Formula  Symmetry  Case  Theory  Remark  Result  observed
wurtzite-stannite Cu2MgSe4Si  -  neutral missing selenium atom, at the Se-rich extreme  DFT-r2SCAN  -  formation energy 2.91 eV  -
Sm3BiO6  Ia-3  (111) surface  r2SCAN+rVV10  4f levels left out  IE (semilocal DFT) 4.84 eV; EA (semi-local DFT) 2.07 eV  -
Fe5In3Si2  Cmcm, no. 63  -  DFT-r2SCAN  -  maximum local magnetic moment 2.56 μB; saturation magnetic polarisation Js 0.00 T; magnitude of the spin polarization at the Fermi level 0.00 %; FM stabilisation energy against the most favourable competing order -18 meV per magnetic atom  -
Li2S4SnZn  Pmn2_1, no. 31  -  r2SCAN+rVV10  -  ΔEf -1.05 eV atom⁻¹  -
Au2Be  I4/mmm, no. 139  -  DFT-r2SCAN  -  magnetization M 0.00 Bohr magnetons per atom  -
Br3La4Rh2  P-3m1, no. 164  -  optB86b-vdW  -  sliding barrier ΔE_slide 1.14 meV Å⁻²; interlayer sliding barrier (at the harder gap if there are two) 1.14 meV Å⁻²  -
Ca2Zr3O8  C2/m  interstitial Al  DFT-r2SCAN  with the framework broken  binding energy Eb of one inserted Al atom -3.03 eV  -
Ca5Zn6  Cmmm, no. 65  -  DFT-r2SCAN  -  mean energy for a set of vacant lattice sites 1.09 eV  -
Al2CS  I-42d, no. 122  -  r2SCAN+rVV10  -  mean atomic volume 15.2 Å3/atom  -
AgCsHfSe3  Cmcm, no. 63  -  r2SCAN+rVV10  -  density ρ 6.62 g/cc; E_hull (compound itself excluded from the hull) 48 meV atom⁻¹; cohesive energy (E_coh) 4.35 eV atom⁻¹  -
gadolinium metaborate (GdB3O6)  C2/c, no. 15  -  an estimate of Ce³⁺'s light (PBEsol ΔSCF and a learned potential's force constants)  -  estimated Stokes shift of the Ce³⁺ emission 0.27 eV; estimated bandwidth of each component of the Ce³⁺ emission doublet at 300 K 215 meV  -
Ta3Te4  P6_3/m, no. 176  -  r2SCAN+rVV10  -  E_surf for the lowest-energy termination of the most easily formed face 0.24 J/m^2; work function ϕ of the energetically favoured termination of the easiest-to-form crystal face 4.56 eV  -
CuGaO2  Pna21  (100) surface  DFT-r2SCAN  -  EA (semi-local DFT) 4.52 eV; IE (semilocal DFT) 5.07 eV  -
Au4DyPd7  P4/mmm, no. 123  -  DFT-r2SCAN  -  ΔEf -0.36 eV atom⁻¹  -
MgNb2O6  Pbcn  ion: O, by: vacancy, directions: 1  a learned potential (on structures that it relaxed and DFT didn't)  -  Em(V_O) along the lowest-barrier path (MLIP) 1.05 eV  -
Ba17Ca9O27Pd  Cm, no. 8  -  PBE0  -  mean atomic volume 18.2 Å3/atom  -
ordered In0.5Al0.5N  P3m1, no. 156  -  DD-r2SCANH with spin-orbit coupling  -  theoretical bandgap energy 2.53 eV  In0.5Al0.5N (alloy, wurtzite, P63mc): optical gap = 2.56 eV (film, sputtered on sapphire, degenerate n-type 10^20-10^21 cm-3, Burstein-Moss shifted)
Au4Sc  I4/m, no. 87  interstitial hydrogen atom  MS2  -  net cell magnetic moment change ΔM for one added H atom 0.00 μB  -
ordered Ge0.75Si0.25O2(01-11) surface  P3_221, no. 154  -  DFT-r2SCAN  -  surface formation energy 1.59 J/m^2  -
Tm5Te8  C2/m  (31-1) surface  r2SCAN+rVV10  -  surface formation energy 0.54 J/m^2  -
CdI2-type silicon(IV) sulfide  -  -  optB86b-vdW  -  mean atomic volume 18.3 Å3/atom  SiS2 (I-42d): volume = 21.34 Å³/atom (diffraction)
IrO12Pb6  R-3, no. 148  -  DFT-r2SCAN  -  elongation of the equilibrium crystal habit 1.07; equilibrium crystal shape (ECS) flatness 1; fraction of the Wulff shape covered by the predominant {hkl} family 70 %; average surface energy of the equilibrium crystal shape 0.339 J/m^2; ΔEf (5 nm particle) -0.958 eV atom⁻¹; degree of sphericity of the equilibrium crystal habit 0.89  -
O32Se15Sn  Cm, no. 8  carriers: electrons  HSE06 with spin-orbit coupling where it matters, over all directions  -  effective mass of electrons 1.89 m_0  -
NbCo5  F-43m  -  DFT-r2SCAN  -  shear modulus 66 GPa; Young's modulus (Y) 179 GPa  -